{"formula": "marcasite-type nickel diantimonide", "xc": "GGA-PBE", "average DOS within approximately ±0.2 eV of the Fermi level [states/eV per atom]": 0.431}
{"formula": "anti-NiAs-type niobium mononitride", "xc": "revPBE", "average DOS within approximately ±0.2 eV of the Fermi level [states/eV per atom]": 0.197, "⟨v_F⟩ [10⁵ m/s]": 4.759}
{"formula": "hexagonal Zr₃O", "sg": "P6₃22, No. 182", "case": "-1.5% [11-20] uniaxial strain, lateral dimensions fixed", "xc": "GGA-PBE", "average DOS within approximately ±0.2 eV of the Fermi level [states/eV per atom]": 0.698, "E_strain [meV/atom]": 2.541, "uniaxial tensile stress (negative in compression) [GPa]": -3.065}
{"formula": "MoReS2Se2", "sg": "P-6m2", "case": "+1.5% uniaxial strain along [11-20]", "xc": "LDA (VWN)", "average DOS within approximately ±0.2 eV of the Fermi level [states/eV per atom]": 0.422}
{"formula": "tetragonal Zn₂Mn₃Cr₃C₂", "sg": "P4mm, No. 99", "xc": "revPBE", "average DOS within approximately ±0.2 eV of the Fermi level [states/eV per atom]": 0.936, "spin polarization ratio near the Fermi energy [%]": 16.96, "largest atomic spin magnetic moment [μB]": 2.517}
{"formula": "trigonal copper indium oxide", "sg": "P3m1, No. 156", "case": "-2.25% biaxial strain parallel to (0001), zero out-of-plane strain", "xc": "PBEsol+U", "average DOS within approximately ±0.2 eV of the Fermi level [states/eV per atom]": 0.369, "⟨v_F⟩ [10⁵ m/s]": 1.941}
{"formula": "cubic SiPb", "sg": "F-43m, No. 216", "xc": "SCAN", "average DOS within approximately ±0.2 eV of the Fermi level [states/eV per atom]": 0.059, "total-energy difference E − E_I-4m2 [meV/atom]": -215.9}
{"formula": "tetragonal SnNiBaTe₄", "sg": "I-4, No. 82", "xc": "GGA-PBE", "average DOS within approximately ±0.2 eV of the Fermi level [states/eV per atom]": 0.415}
{"formula": "CsCl-type MnNi", "case": "-1.5% [111] uniaxial strain", "xc": "PW91", "average DOS within approximately ±0.2 eV of the Fermi level [states/eV per atom]": 0.768, "⟨v_F⟩ [10⁵ m/s]": 3.438, "spin polarization ratio near the Fermi energy [%]": -65.25, "largest atomic spin magnetic moment [μB]": 3.358}
{"formula": "tetragonal Ta₅As₄", "sg": "I4/m, No. 87", "case": "in the Mo₅As₄ lattice", "xc": "AM05", "average DOS within approximately ±0.2 eV of the Fermi level [states/eV per atom]": 0.281}
{"formula": "TiNbVN3", "sg": "Imm2", "case": "+4.5% biaxial strain in the (100) plane, other dimensions held", "xc": "DFT-LDA", "average DOS within approximately ±0.2 eV of the Fermi level [states/eV per atom]": 0.612, "average of the two in-plane principal stresses (tension taken as positive) [GPa]": 29.13}
{"formula": "cubic InLi₃", "sg": "Fm-3m, No. 225", "xc": "PBE+D3(BJ)", "average DOS within approximately ±0.2 eV of the Fermi level [states/eV per atom]": 0.382, "⟨v_F⟩ [10⁵ m/s]": 8.690}
{"formula": "tetragonal ZnPdPt₃Co₃", "sg": "P4mm, No. 99", "xc": "DFT-LDA", "average DOS within approximately ±0.2 eV of the Fermi level [states/eV per atom]": 1.044, "spin polarization ratio near the Fermi energy [%]": -61.61, "largest atomic spin magnetic moment [μB]": 1.816}
{"formula": "Pd3Au", "sg": "I4/mmm", "xc": "GGA-PBEsol", "average DOS within approximately ±0.2 eV of the Fermi level [states/eV per atom]": 1.398}
{"formula": "L12 Ga₃Sc", "sg": "Pm-3m, No. 221", "xc": "GGA-PBEsol", "average DOS within approximately ±0.2 eV of the Fermi level [states/eV per atom]": 0.411, "⟨v_F⟩ [10⁵ m/s]": 6.874, "VRH shear modulus G [GPa]": 44.25, "Young's modulus E in the Hill approximation [GPa]": 113.0, "C11 [GPa]": 148.6, "C12 [GPa]": 52.38}
{"formula": "orthorhombic NbTiZrN₃", "sg": "Imm2, No. 44", "case": "+1.6% equibiaxial strain in (001)", "xc": "PW91", "average DOS within approximately ±0.2 eV of the Fermi level [states/eV per atom]": 0.425}
{"formula": "TaCuAl2", "sg": "I4/mmm", "xc": "WC", "average DOS within approximately ±0.2 eV of the Fermi level [states/eV per atom]": 1.122, "⟨v_F⟩ [10⁵ m/s]": 2.703}
{"formula": "hcp nickel", "case": "+1.6% [1-100] uniaxial strain", "xc": "GGA-PBEsol", "average DOS within approximately ±0.2 eV of the Fermi level [states/eV per atom]": 2.034, "spin polarization ratio near the Fermi energy [%]": -83.41, "largest atomic spin magnetic moment [μB]": 0.644, "E_strain [meV/atom]": 2.278, "uniaxial tensile stress (negative in compression) [GPa]": 4.224, "expt.": "unstrained Ni (Fm-3m): ordered moment 0.6 μB (for Ni, reduced to saturation at 0 K)"}
{"formula": "α-titanium", "sg": "P6₃/mmc, No. 194", "xc": "GGA-PBE", "average DOS within approximately ±0.2 eV of the Fermi level [states/eV per atom]": 1.093, "⟨v_F⟩ [10⁵ m/s]": 2.707}
{"formula": "tetragonal Pd₆FeMn", "sg": "P4/mmm, No. 123", "xc": "BLYP", "average DOS within approximately ±0.2 eV of the Fermi level [states/eV per atom]": 0.702, "spin polarization ratio near the Fermi energy [%]": -20.95, "largest atomic spin magnetic moment [μB]": 4.034}
{"formula": "tetragonal Sc₂AgNaTe₂Se₂", "sg": "P4/mmm, No. 123", "case": "strained +5.4% in shear between [110] and [001]", "xc": "r2SCAN meta-GGA", "average DOS within approximately ±0.2 eV of the Fermi level [states/eV per atom]": 0.223, "E_strain [meV/atom]": 5.116, "shear stress τ [GPa]": 1.266}
{"formula": "trigonal CoMnCs₂I₆", "sg": "P-3m1, No. 164", "xc": "GGA-PBEsol", "average DOS within approximately ±0.2 eV of the Fermi level [states/eV per atom]": 0.695, "spin polarization ratio near the Fermi energy [%]": 99.82, "largest atomic spin magnetic moment [μB]": 4.487}
{"formula": "tetragonal HgVSc", "sg": "I4mm, No. 107", "xc": "GGA-PBE", "remark": "not the ground state", "average DOS within approximately ±0.2 eV of the Fermi level [states/eV per atom]": 0.892, "⟨v_F⟩ [10⁵ m/s]": 2.533, "spin polarization ratio near the Fermi energy [%]": 24.21, "largest atomic spin magnetic moment [μB]": 0.654}
{"formula": "orthorhombic Zr₂CSi", "sg": "Pmmn, No. 59", "xc": "vdW-DF-cx", "average DOS within approximately ±0.2 eV of the Fermi level [states/eV per atom]": 0.265}
{"formula": "tetragonal Al₂Cu₃Ni₃", "sg": "P-4m2, No. 115", "case": "-1.5% equibiaxial strain in (110)", "xc": "GGA-PBE", "average DOS within approximately ±0.2 eV of the Fermi level [states/eV per atom]": 0.344}
{"formula": "orthorhombic MoW₂Nb", "sg": "Pmmm, No. 47", "case": "-1% equibiaxial strain in (001)", "xc": "GGA-PBE", "average DOS within approximately ±0.2 eV of the Fermi level [states/eV per atom]": 0.432, "⟨v_F⟩ [10⁵ m/s]": 7.487, "average of the two in-plane principal stresses (tension taken as positive) [GPa]": -4.504}
{"formula": "Si2GeC", "sg": "Cm", "case": "+2% uniaxial strain along [010], other dimensions held", "xc": "DFT-LDA", "average DOS within approximately ±0.2 eV of the Fermi level [states/eV per atom]": 0.116, "E_strain [meV/atom]": 3.903, "uniaxial tensile stress (negative in compression) [GPa]": 4.170}
{"formula": "orthorhombic PtRu₃", "sg": "Imm2, No. 44", "case": "+2.25% biaxial strain parallel to (001), zero out-of-plane strain", "xc": "GGA-PBE", "average DOS within approximately ±0.2 eV of the Fermi level [states/eV per atom]": 1.247, "⟨v_F⟩ [10⁵ m/s]": 3.493, "E_strain [meV/atom]": 31.49, "average of the two in-plane principal stresses (tension taken as positive) [GPa]": 13.94}
{"formula": "trigonal WTaS₂Se₂", "sg": "P3m1, No. 156", "case": "+1.5% equibiaxial strain in (0001)", "xc": "WC", "average DOS within approximately ±0.2 eV of the Fermi level [states/eV per atom]": 0.432}
{"formula": "cubic Sc₄C₃N", "sg": "Pm-3m, No. 221", "xc": "r2SCAN meta-GGA", "average DOS within approximately ±0.2 eV of the Fermi level [states/eV per atom]": 0.580}
{"formula": "cubic Ta₂Ni", "sg": "Fm-3m, No. 225", "xc": "DFT-LDA", "average DOS within approximately ±0.2 eV of the Fermi level [states/eV per atom]": 1.186}
{"formula": "rhombohedral ZrLiS₂", "sg": "R3m, No. 160", "xc": "DFT-LDA", "average DOS within approximately ±0.2 eV of the Fermi level [states/eV per atom]": 0.358, "⟨v_F⟩ [10⁵ m/s]": 5.469}